Computed values

tetragonal PtHg in #123; r²SCAN; lattice constant a: 3.000 Å; lattice constant c: 3.908 Å; density: 18.68 g/cm³; mean distance to the nearest neighbour: 2.884 Å; shortest distance between two atoms: 2.884 Å [measured: a = 2.971, c = 3.825 Å (diffraction)]
D019 MoIr3, Au atom occupying an Ir lattice site (Au_Ir), 1 in 18; r²SCAN; lattice constant a: 5.516 Å; lattice constant c: 4.406 Å; mean distance from the doped site to its 12 nearest neighbours: 2.772 Å; change in volume per atom: 0.874 %
monoclinic ordered MoS1.5Te0.5 in #10; HSE06+D3; lattice constant a: 5.542 Å; lattice constant b: 3.221 Å; lattice constant c: 13.06 Å; density: 5.927 g/cm³; mean distance to the nearest neighbour: 2.430 Å; β of the conventional cell: 92.22 °
rhombohedral SrNiCu2Ga4 in #166, Pd atom occupying a Ni lattice site (Pd_Ni), 1 in 4; r²SCAN; lattice constant a: 4.133 Å; lattice constant c: 28.18 Å; mean distance from the doped site to its 8 nearest neighbours: 2.649 Å; change in volume per atom: 1.322 %
ZrTi2Sn2Se10, ultrathin sheet; r²SCAN; lattice constant a: 3.728 Å; lattice constant b: 32.51 Å; height between the outermost atoms: 3.239 Å
CePd2Al3 in P6/mmm, Si substituting for Al, 11.1% Si; GGA-PBEsol; lattice constant a: 5.364 Å; lattice constant c: 4.187 Å; mean distance from the doped site to its 8 nearest neighbours: 2.627 Å; change in volume per atom: -1.037 %
beta-FeB4O7; r²SCAN; lattice constant a: 10.82 Å; lattice constant b: 6.564 Å; lattice constant c: 5.182 Å [measured: a = 10.883 Å (single crystal, single-crystal diffraction, on the paper's own axes)]
Ge2SSe in Pmn21; r2SCAN+rVV10; lattice constant a: 3.706 Å; lattice constant b: 10.73 Å; lattice constant c: 4.485 Å
orthorhombic Li2TaO3 in #70, Cd atom occupying a Li lattice site (Cd_Li) (site 1 of 2), 12.5% Cd; r²SCAN; lattice constant a: 6.372 Å; lattice constant c: 17.67 Å; mean distance from the doped site to its 6 nearest neighbours: 2.250 Å; change in volume per atom: 4.467 %
B20 NiSi in #198, Ag atom occupying a Si lattice site (Ag_Si), 1 in 16; r²SCAN; lattice constant a: 4.482 Å; mean distance from the doped site to its 7 nearest neighbours: 2.580 Å; change in volume per atom: 1.196 %
TiNb, thin film exposing the (110) face, about 10 Å thick; GGA-PBEsol; lattice constant a: 2.903 Å; lattice constant b: 4.828 Å; mean distance to the nearest neighbour: 2.728 Å; height between the outermost atoms: 7.178 Å
Ca2CuO3 in Immm, H substituting for O (next to 1 Cu), 6.67% H; r²SCAN; lattice constant a: 3.240 Å; lattice constant b: 3.816 Å; lattice constant c: 12.11 Å; mean distance from the doped site to its nearest neighbour: 1.742 Å; change in volume per atom: 0.665 %
scheelite-type CaWO4, Sb atom occupying a W lattice site (Sb_W), 12.5% Sb; r²SCAN; lattice constant a: 5.248 Å; lattice constant c: 11.31 Å; mean distance from the doped site to its 4 nearest neighbours: 1.892 Å; change in volume per atom: -0.130 %
cubic CdSe in #225, Lu atom occupying a Cd lattice site (Lu_Cd), 1 in 16; r²SCAN; lattice constant a: 5.699 Å; mean distance from the doped site to its 6 nearest neighbours: 2.823 Å; change in volume per atom: 0.719 %
tavorite LiFeSO4F; r²SCAN; lattice constant a: 5.160 Å; lattice constant b: 5.472 Å; lattice constant c: 7.217 Å
hexagonal LaCu4Ga6 in #187, Cd atom occupying a Ga lattice site (Cd_Ga) (12-fold site), 1 in 18; r²SCAN; lattice constant a: 7.102 Å; lattice constant c: 4.092 Å; mean distance from the doped site to its 12 nearest neighbours: 2.908 Å; change in volume per atom: 1.049 %
trigonal Y2Pd6P3 in #157, S atom occupying a P lattice site (S_P), 1 in 9; r²SCAN; lattice constant a: 7.263 Å; lattice constant c: 4.094 Å; mean distance from the doped site to its 5 nearest neighbours: 2.574 Å; change in volume per atom: 0.404 %
BaSrPd2P2 in P-3m1; r²SCAN; lattice constant a: 4.171 Å; lattice constant c: 9.243 Å
orthorhombic Cd2OS in #62, Zn atom occupying a Cd lattice site (Zn_Cd) (4-fold site), 1 in 16; r²SCAN; lattice constant a: 5.836 Å; lattice constant b: 3.710 Å; lattice constant c: 13.73 Å; mean distance from the doped site to its 2 nearest neighbours: 1.954 Å; change in volume per atom: -1.862 %
tetragonal Sr2CuO2Cl2 in #139; r²SCAN; lattice constant a: 3.954 Å; lattice constant c: 15.83 Å [measured: a = 3.972, c = 15.613 Å (K2NiF4-type body-centred tetragonal, 300 K, neutron diffraction)]
tetragonal Ir2CuO6 in #136; r²SCAN; lattice constant a: 4.464 Å; lattice constant c: 9.340 Å
Hf3Zr2S9Se in P3m1; r2SCAN+D3(BJ); lattice constant a: 3.658 Å; lattice constant c: 29.48 Å
orthorhombic Hg2SnSiAs4 in #42; r²SCAN; lattice constant a: 8.288 Å; lattice constant b: 8.288 Å; lattice constant c: 12.26 Å; density: 6.685 g/cm³; mean distance to the nearest neighbour: 2.486 Å; mean distance from Si to its 4 nearest neighbours: 2.391 Å
tetragonal MoGeSi in #123; r²SCAN; lattice constant a: 3.262 Å; lattice constant c: 8.011 Å; density: 7.663 g/cm³; mean distance to the nearest neighbour: 2.622 Å; shortest distance between two atoms: 2.552 Å
ε-InSe in #187, vanadium atom occupying a Se lattice site (site 1 of 2), 1 in 16; r2SCAN+rVV10; lattice constant a: 4.021 Å; lattice constant c: 16.30 Å; mean distance from the doped site to its 3 nearest neighbours: 2.794 Å; change in volume per atom: -3.112 %
hexagonal ScFe5 in #191; GGA-PBEsol; lattice constant a: 4.744 Å; lattice constant c: 3.894 Å; density: 7.095 g/cm³; mean distance to the nearest neighbour: 2.436 Å; mean distance from Sc to its 18 nearest neighbours: 2.959 Å
ordered PtS1.5Se0.5, Bi atom occupying a Pt lattice site (Bi_Pt) (site 3 of 3) in a sheet, 1 in 12; r²SCAN; lattice constant a: 3.600 Å; lattice constant b: 12.46 Å; height between the outermost atoms: 3.110 Å; mean distance from the doped site to its 6 nearest neighbours: 2.735 Å; change in area per atom: 1.314 %
ScZrS in P4/nmm, Mo substituting for Sc, 1 in 8; r²SCAN; lattice constant a: 3.602 Å; change in volume per atom: -1.776 %
cubic Cu3AsS4 in #215, Sc atom occupying a Cu lattice site (Sc_Cu), 1 in 12; r²SCAN; lattice constant a: 5.322 Å; mean distance from the doped site to its 4 nearest neighbours: 2.446 Å; change in volume per atom: 3.736 %
Hg2CuTi-type Mn2CoGe; GGA-PBEsol (remark: doubtful); lattice constant a: 5.648 Å; density: 8.899 g/cm³; mean distance to the nearest neighbour: 2.446 Å; mean distance from Mn to its 8 nearest neighbours: 2.446 Å [measured: a = 5.8 Å (polycrystal, powder XRD)]
tetragonal ordered Ge0.2Si0.8 in #119, As atom occupying a Si lattice site (As_Si) (site 4 of 5), 12.5% As; r²SCAN; lattice constant a: 3.910 Å; lattice constant c: 27.35 Å; mean distance from the doped site to its 4 nearest neighbours: 2.439 Å; change in volume per atom: 1.443 %
tetragonal KNaWO2F4 in #129, N atom occupying an O lattice site (N_O) (site 1 of 2), 12.5% N; HSE06; lattice constant a: 6.004 Å; lattice constant c: 8.457 Å; mean distance from the doped site to its nearest neighbour: 1.723 Å; change in volume per atom: 0.333 %